[PBE] (11-20) RuLuS2 surface (#166), 7.7-Å-thick slab: work function Φ = 3.95 eV
[PBE+D3(BJ)] ScCuAsCl (#160), 2D sheet, 3 layers thick (remark: doubtful): work function Φ = 3.68 eV
[LDA] (001) CuAl surface (#12), 13.0-Å-thick slab: work function Φ = 4.71 eV
[r²SCAN] FeNi, film, in (001) orientation,, film thickness ~8 Å, {311}-oriented with respect to the parent cubic axes, Mn in place of the outermost Fe: work function Φ = 3.89 eV
[r²SCAN] Ta2NbC3 (C2/m), (100) surface, 6.7 Å film: work function Φ = 3.43 eV
[revPBE] Pd (Fm-3m), (111) surface, 13.4 Å film: work function Φ = 4.98 eV [experiment: work function = 5.55 eV ((111) face)]
[PBE] (010) MnP-type palladium monogermanide surface (#62), 3.6-Å-thick slab: work function Φ = 4.47 eV
[PBE] vanadium phosphide, film, in (10-10) orientation,, approximately 8 Å thick, with S on the outermost P sites (remark: doubtful): work function Φ = 4.20 eV
[PBE] (100) GeC3 surface (#44), 4.2-Å-thick slab: work function Φ = 4.88 eV
[PBE] FeS (P4/nmm), sheet, 3 layers (remark: doubtful): work function Φ = 4.84 eV
[PBE] (0001) hexagonal diamond tin surface, 15.4 Å thick hydrogen-passivated film: work function Φ = 4.52 eV
[PBE] (11-20) Ta2BP surface (#166), 5.0-Å-thick slab: work function Φ = 4.21 eV
[PBE] (010) TaTiSi4 surface (#38), 7.1-Å-thick slab: work function Φ = 4.65 eV
[LDA] 1T-TiSSe (P3m1), sheet, 1 layer (remark: doubtful): work function Φ = 5.71 eV
[PBEsol] (11-20) Pb2CGe surface (#160), 6.1-Å-thick slab: work function Φ = 3.37 eV
[PBE] (010) MoTi surface (#67), 9.1-Å-thick slab: work function Φ = 4.56 eV